crystal  symmetry  functional  cell volume per atom [Å^3/atom]  experiment
cesium tungstate (Cs$_{2}$WO$_{4}$)  #227  r2SCAN meta-GGA  23  -
TiSBr  #216  rev-vdW-DF2  22  -
germanium diiodide (GeI$_{2}$)  #186  r2SCAN+rVV10  36  GeI2 (P-6m2): volume = 32.94 Å³/atom (diffraction)
lead chlorobromide (PbBrCl)  #74  r2SCAN+rVV10  31  -